CuAgB2S4 (space group I-4, no. 82), (100) biaxial strain, ε = +1.2% by r2SCAN+D4 => average volume per atom 15.1 A^3/atom
dinickel boride (space group I4/mcm, no. 140), uniaxial strain ε = -2.4% along [001] by r2SCAN (remark: without LO-TO splitting) => highest Γ-point phonon frequency 496 cm-1
Sc2IrAg (space group Fm-3m), on the lattice of Sc2IrCu by r2SCAN => resistivity ρ at 300 K 9.2 μΩ·cm
ZrSeTe (space group P63mc, no. 186) by r2SCAN+D3(BJ) => lattice parameter a 3.892 Å, c lattice constant 13.20 Å, density ρ 5.712 g/cm³, mean nearest-neighbor separation 2.760 Å
Nb2Ta (space group C2/m, no. 12), [100] axis strained by +1.5%, remaining dimensions unchanged by PBEsol (remark: doubtful: it relaxed to a cell whose proportions differ from the given one's by over 8%) => N(E) within ~0.2 eV of EF 1.446 states/eV per atom, mean Fermi velocity ⟨vF⟩ 4.629 10⁵ m/s, ΔE vs. the undeformed cell 3.241 meV per atom, uniaxial stress (tension positive) 3.730 GPa
ordered CdS0.4Te0.6 (space group Imm2, no. 44) by r2SCAN => harmonic mean of the directional hole effective masses 0.438 m0
ordered Hf0.5Zr0.25Ti0.25N (space group Pmmm, no. 47) by PBEsol => N(E) within ~0.2 eV of EF 0.352 states/eV per atom, polycrystalline shear modulus in the Voigt-Reuss-Hill approximation 171.9 GPa, aggregate Young's modulus Y (VRH) 428.0 GPa, νH 0.245, speed of sound (longitudinal, polycrystalline) 6.998 km/s, shear sound speed (polycrystalline) 4.068 km/s
titanium trisulphide (space group Cmcm, no. 63) by GFN1-xTB (tight binding) (remark: doubtful: it relaxed to a cell whose proportions differ from the given one's by over 8%) => average volume per atom 16.2 A^3/atom; vs expt.: TiS3 (P21/m): volume = 18.12 Å³/atom (293 K, diffraction)
ordered Sn2.5Ge0.5Si2C (space group Cm, no. 8) by PBEsol => lowest q = 0 optical phonon frequency ν_opt (minus sign if imaginary) 54.82 cm-1
Sn2GeSi (space group P3m1) by HSE06 => computed band gap Eg 0.00 eV
ordered Ba0.5Ca0.5S (space group R-3m, no. 166), (0001) biaxial strain, ε = +0.8% by PBEsol (remark: without LO-TO splitting) => highest Γ-point phonon frequency 241 cm-1
LaInF6 (space group Fm-3m, no. 225), (001) biaxial strain, ε = +2% by r2SCAN => static εr 6.1
yttrium vanadate (space group I41/amd, no. 141) by r2SCAN+D3(BJ) => computed band gap Eg 3.35 eV; vs expt.: band gap = 3.8 eV (zircon, single crystal, optical absorption and reflectance)
Fe2Bi2O7 (space group C2/m, no. 12) by PBEsol => ΔEf -1.04 eV/atom
RbTaF6 (space group Fm-3m), +3% uniaxial strain along [111], other dimensions held by PBEsol => lowest q = 0 optical phonon frequency ν_opt (minus sign if imaginary) 30.16 cm-1, orientationally averaged electronic relative permittivity εr,∞ 1.687, direction-averaged n(0) 1.299, refractive index difference ne − no 0.002
ordered BaZr0.5Ti0.5N2 (space group P4mm, no. 99), (001) biaxial strain, ε = +1.2% by r2SCAN (remark: without LO-TO splitting) => highest Γ-point phonon frequency 786 cm-1
ScHfAuZn (space group P4mm, no. 99) by optB88-vdW => ΔEf -0.50 eV/atom
LaTi2PdAu (space group I4mm) by MACE-MPA-0 (machine-learned potential) (remark: without LO-TO splitting) => highest Γ-point phonon frequency 191 cm-1
LiYSeTe (space group P3m1), on the lattice of LiScSeTe by DD-PBE0 => computed band gap Eg 2.02 eV
SrSnN2 (space group I-42d, no. 122) by PET-OMat-S+D3(BJ) (machine-learned potential) (remark: doubtful: the cell is unstable against strain in DFT) => elastic constant C11 223.9 GPa, elastic constant C12 59.15 GPa, elastic constant C13 70.34 GPa, elastic constant C33 71.71 GPa, elastic constant C44 46.79 GPa
tetradymite-type Bi2Te2Se, uniaxial strain ε = -3% along [1-100] by rVV10 => average volume per atom 33.7 A^3/atom
HfPdCu (space group P4/nmm, no. 129) by PET-OMat-S (machine-learned potential) (remark: without LO-TO splitting) => highest Γ-point phonon frequency 196 cm-1
SrGeF (space group R-3m) by r2SCAN => computed band gap Eg 0.74 eV
Zr2PdAl3 (space group R-3m) by PET-OMat-S (machine-learned potential) => average volume per atom 17.5 A^3/atom